DFT results

[rev-vdW-DF2] Hf₃TaSe₇Te in P3m1: density of states N(E) averaged over approximately E_F ± 0.4 eV = 0.273 states/eV per atom
[PBE] FeB in Pnma: density of states N(E) averaged over approximately E_F ± 0.4 eV = 0.760 states/eV per atom, spin polarization P close to the Fermi level = -65.30 %, highest spin moment of any atom = 1.178 μB; vs measured: ordered moment = 1.1 μB (for Fe, 4 K, magnetisation)